Formula, Symmetry, Case, Theory, Atomic volume [Å3/atom], measured
tetragonal ZrCo₂Si₂, No. 139, -2% axial strain in the [100] direction, PET-OMat-S (machine-learned potential), 13.5, -
cubic In₅Gd₃O₁₂, No. 230, -, PBEsol, 13.9, -
monoclinic CdAg₂GeS₃Te, No. 7, -, PBEsol, 24.0, -
C2H4N2S2, P21/c, -, rVV10, 12.1, -
monoclinic SrSi₄O₉, No. 5, -, r2SCAN+rVV10, 10.9, -
CaLiGa3, I-4m2, -, HSE06, 19.7, -
trigonal VMnCsF₆, No. 149, -, r2SCAN, 18.7, -
rhombohedral TaLaBa₂O₆, No. 148, -0.75% axial strain in the [1-100] direction, r2SCAN, 16.2, -
monoclinic Ga₃InSe₄Te₂, No. 8, -, PBEsol, 27.8, -
orthorhombic PtLaGe₂, No. 63, +2.4% axial strain in the [010] direction, PBEsol, 20.8, -
Au, Cmcm, -, PBEsol, 17.1, Au (Fm-3m): volume 16.96 Å³/atom (diffraction)
orthorhombic molybdenum trisulfide (MoS₃), No. 62, (001) plane strained biaxially by +1.2%, r2SCAN+rVV10, 24.8, -